Simulation summary

Crystal & Symmetry & experimental value & Theory & Volume [Å³/atom] \\
\hline
KBiP2Se6 & P21, monoclinic & volume 27.13 Å³/atom (diffraction) & PBE & 29.3 \\
Sc2Hf5O13 & P1, triclinic & - & r²SCAN & 11.3 \\
CsSbF6 & R-3m & CsSbF6 (R-3): volume 18.62 Å³/atom (diffraction) & PBE & 20.8 \\
LiBO2 & P41212 & LiBO2 (P21/c): volume 9.26 Å³/atom (diffraction) & PBE & 7.5 \\
Mn5Ge2Si & Cmcm, orthorhombic & - & r²SCAN & 13.5 \\
EuTaCN & R3m & - & r²SCAN & 13.2 \\
copper hydroxide fluoride & P212121, orthorhombic & Cu(OH)F (P21/c): volume 9.87 Å³/atom (diffraction) & r²SCAN & 8.6 \\
LiMnVF6 & P42nm, tetragonal & volume 11.72 Å³/atom (293 K, diffraction) & r²SCAN & 11.6 \\
Mo3PoTe5 & P31m, trigonal & - & r²SCAN+D4 & 26.8 \\
KVCl3 & P63/mmc, hexagonal & - & r²SCAN & 24.8 \\
CeZn3Al6 & P-6m2 & - & r²SCAN & 17.8 \\
Mg2Al2Te2Se3 & P-3m1, trigonal & - & HSE06+D3 & 24.7 \\